Calculated properties

compound, symmetry, system, theory, remark, result, experiment
trigonal B3As2Sb, P3m1, "ε_[0001] = -2.4%, uniaxial", PBEsol, -, mean transverse strain ε_trans 0.334 %, -
rhombohedral Mg4MnO5, R-3m, -, PBE, -, V/N 9.9 Å^3/atom, -
beta-germanium nitride, -, -, PBE0@PBE, -, calculated minimum direct energy gap 4.174 eV, -
hexagonal B6N5P, P-62m, -, HSE06@PBE, -, calculated band gap 1.89 eV, -
orthorhombic KScZr2O6, Amm2, -, SCAN, -, calculated band gap 3.91 eV, -
cubic LiBiHfTiO6, F-43m, -, optB88-vdW, -, calculated band gap 1.41 eV, -
cubic K2AgGaH6, Fm-3m, -, PBEsol, -, mean density of states in a window of roughly ±0.2 eV centred on E_F 0.101 states/eV per atom, -
BN, -, "sheet, +0.75% biaxial strain in its plane", MACE-MPA-0 (machine-learned potential), without LO-TO splitting, top zone-centre optical mode 730 cm-1, -
orthorhombic Cs2PbO3, Cmc21, at 1 GPa, PBEsol, doubtful, hole effective mass (harmonic mean over directions) 2.794 m_0, -
Pb2CGe, R3m, -, PBE, doubtful, mean Fermi speed 5.508 10⁵ m/s, -
hexagonal V9W4As, P63/mmc, -, PBE, -, cell parameter a 7.805 Å; lattice constant c 8.236 Å, -
orthorhombic HfSnO4, Cmmm, "ε_[001] = +1%, uniaxial", PET-OMat-S (machine-learned potential), -, E_strain 1.278 meV atom⁻¹; uniaxial tensile stress (negative in compression) 3.198 GPa, -
cubic Ba2TiSnO6, Fm-3m, "(001) biaxial strain, ε = +2.4%", rigid-ion Morse (force field), -, E_strain 10.78 meV atom⁻¹; mean biaxial stress (tension positive) 5.158 GPa, -
orthorhombic LaReFe9Co2, Imm2, -, PBE, -, net spin moment 1.64 Bohr magnetons per atom, -
zinc-blende CdTe, F-43m, -4.5% uniaxial strain along [111], Stillinger-Weber (force field), without LO-TO splitting, top zone-centre optical mode 173 cm-1, unstrained CdTe (F-43m): highest zone-centre phonon 141 cm⁻¹ (Raman scattering)
monoclinic Nb2TiVO8, Cm, "(001) biaxial strain, ε = -2.4%", HSE06, -, calculated band gap 0.00 eV, -
triclinic Pb4AsTe2Br, P1, ordered P1 structure, LDA, -, V/N 30.3 Å^3/atom, -
tetragonal sodium tetrathiostannate, P-421c, "ε_[110] = +2%, uniaxial", PBE, -, V/N 24.8 Å^3/atom, -
corundum-type indium oxide, -, "ε_[0001] = +3%, uniaxial", mBJ, -, calculated band gap 3.09 eV, "unstrained In2O3 (corundum (α), R-3c): optical gap 3.7 eV"
hexagonal GeZnSeTe, P-6m2, -, r²SCAN+rVV10, -, calculated band gap 0.00 eV, -
orthorhombic Hf2ZrSiO8, Amm2, -, SevenNet-l3i5 (machine-learned potential), -, formation energy -3.06 eV/atom, -
monoclinic Cd4SiS6, Cc, -, PBEsol, -, formation energy -0.66 eV/atom, -
cubic rubidium bromide, Pm-3m, "(001) biaxial strain, ε = +2%", GW (G0W0 from PBE), -, calculated band gap 6.65 eV, "unstrained RbBr (rocksalt, Fm-3m): band gap 7.4 eV"
rhombohedral Ti2NbTa2C5, R3m, -, PBEsol, -, cell parameter a 3.108 Å; lattice constant c 37.93 Å; density 9.588 g cm⁻³; mean nearest-neighbor separation 2.187 Å; shortest Ti–X distance (X in the first shell) 2.169 Å; first-shell Ti bond distance (max.) 2.182 Å, -
rhombohedral ScInGaAlO6, R3, "(0001) biaxial strain, ε = +3%", PET-OMAD-S (machine-learned potential), -, E_strain 23.22 meV atom⁻¹; mean biaxial stress (tension positive) 11.60 GPa, -
rhombohedral Li8GeO6, R-3, -, PBE0@PBE, -, calculated minimum direct energy gap 6.711 eV, -
trigonal ordered Zn0.5Cd0.5Se, P3m1, -, PBE, -, electron effective mass m* 0.07 m_0, -
bismuth chloride, -, "two-dimensional structure, uniaxially strained in-plane by +0.8%, normal to a shortest lattice vector", PBE, -, E_vac − E_CBM 4.44 eV, -
tetragonal ordered InP0.5As0.25Sb0.25, P-42m, -, LDA, without LO-TO splitting, top zone-centre optical mode 302 cm-1, -
Ge3Si5, Cm, +3% biaxial strain in the (100) plane, Tersoff (force field), -, E_strain 20.13 meV atom⁻¹; mean biaxial stress (tension positive) 4.668 GPa, -
HfZrSi4, F222, -, PET-OMat-S (machine-learned potential), -, bulk elastic modulus 123 GPa, -
cubic NiFeSb, F-43m, -, PET-OMat-S (machine-learned potential), not the ground state, softest optical mode frequency at q = 0 (negative if unstable) 155.9 cm-1, -